Calculations on FeWN$_{2}$ (#194) with r²SCAN yield a K$_{0}$ of 296 GPa.
With r²SCAN, we obtain for Hf3ZrCN3 (Pm-3m) a K$_{0}$ of 270 GPa.
With r²SCAN, we obtain for PbGe$_{5}$O$_{12}$ (#162) a K$_{0}$ of 218 GPa.
Calculations on Mg$_{2}$Ti$_{3}$Pd$_{23}$ (#166) with r²SCAN yield a K$_{0}$ of 175 GPa.
With r2SCAN+U, we obtain for Fe12VO4(PO4)7 (P1) a K$_{0}$ of 93 GPa.
With r2SCAN+rVV10, we obtain for Na$_{8}$(O$_{2}$)(OH)$_{6}$ (#2) a K$_{0}$ of 37 GPa.
Calculations on As$_{2}$O$_{5}$ (#15) with r2SCAN+rVV10 yield a K$_{0}$ of 116 GPa. Measurements on As2O5 (P212121) find a bulk modulus of 78.1 GPa.
Calculations on TaAu$_{2}$ (#139) with r²SCAN yield a K$_{0}$ of 182 GPa.
Calculations on BeB$_{12}$H$_{12}$ (#140) with r²SCAN yield a K$_{0}$ of 8 GPa.
With GGA-PBEsol, we obtain for Ta$_{6}$B$_{4}$C$_{5}$ (#12) a K$_{0}$ of 325 GPa.
Calculations on LaTaO4 (P2/c) with r²SCAN yield a K$_{0}$ of 146 GPa.
With r²SCAN, we obtain for Cu$_{2}$TiAl (#225) a K$_{0}$ of 150 GPa.
Calculations on PdTe$_{2}$ (#58) with r²SCAN yield a K$_{0}$ of 75 GPa. As measured, PdTe2 (trigonal layered CdI2-type, P-3m1) has a bulk modulus of 62.9 GPa (powder, 300 K, high-pressure XRD).
Calculations on tetragonal RbK2Tl2In2I7 (I4/mmm, No. 139) with r²SCAN yield a K$_{0}$ of 14 GPa.
Calculations on Mg$_{8}$Ge$_{3}$SiO$_{16}$ (#115) with r²SCAN yield a K$_{0}$ of 180 GPa.
With r²SCAN, we obtain for Hg$_{5}$CdZn$_{2}$S$_{8}$ (#111) a K$_{0}$ of 63 GPa.